DFT results

silver fluoride AgF<sub>2</sub> (I4/mcm, no. 140); r²SCAN; volume: 13.8 Å³ per atom [experimental value: AgF2 (Pbca): volume 13.59 Å³/atom (diffraction)]
wurtzite AlN (P63mc), interstitial H; r2SCAN, against HSE06's band edges; defect's donor level, below the conduction-band bottom: 2.40 eV; defect's deepest level, from the nearer band edge: 2.40 eV; defect's acceptor level, above the valence-band top: 3.20 eV; formation energy of interstitial H⁺ at the valence-band top: -0.18 eV
calcium lutetium zirconium telluride CaLu<sub>2</sub>ZrTe<sub>6</sub> (Fdd2, no. 43); r2SCAN+rVV10; volume: 32.6 Å³ per atom
TaWCuAl3 (P63mc); r²SCAN; mean energy of a set of vacancies: 1.45 eV
PtSnTe (P213); r²SCAN; calculated least direct gap: 0.44 eV
mercury zirconium nitride Hg<sub>4</sub>Zr<sub>8</sub>N<sub>7</sub> (P-3m1, no. 164); r²SCAN; energy of formation: -1.45 eV per atom
IrCu<sub>2</sub>Zn<sub>5</sub> intermetallic (P4/mmm, no. 123), (112) face; r²SCAN; surface energy: 1.17 J/m²
gallium tin oxide Ga<sub>4</sub>SnO<sub>8</sub> (C2/m, no. 12); r2SCANh; volume: 11.4 Å³ per atom
zirconium nickel nitride Zr<sub>3</sub>NiN (Cmcm, no. 63); r²SCAN; bulk modulus: 164 GPa
zinc selenide ZnSe (P-3m1, no. 164); r2SCAN+rVV10; volume: 27.8 Å³ per atom [experimental value: ZnSe (F-43m): volume 22.55 Å³/atom (diffraction)]
ZnH(OH) (P2<sub>1</sub>, no. 4); DD-r2SCANH with spin-orbit coupling; calculated band gap: 6.68 eV
SrPbTe2 (P-3m1); r2SCAN+rVV10; calculated band gap: 1.42 eV
YPt<sub>4</sub>Cu<sub>6</sub>Au<sub>2</sub> intermetallic (Immm, no. 71); r²SCAN; volume: 14.7 Å³ per atom
barium tin oxide Ba<sub>2</sub>SnO<sub>3</sub> (P2<sub>1</sub>/c, no. 14); r²SCAN; volume: 21.1 Å³ per atom
MgTe (F-43m), (100) surface; r2SCAN+rVV10; surface energy: 0.64 J/m²
Ba<sub>5</sub>Sr<sub>2</sub>O<sub>5</sub>(O<sub>2</sub>)<sub>2</sub> (I4/mmm, no. 139); HSEsol (remark: without LO-TO splitting); top optical phonon: 1025 cm⁻¹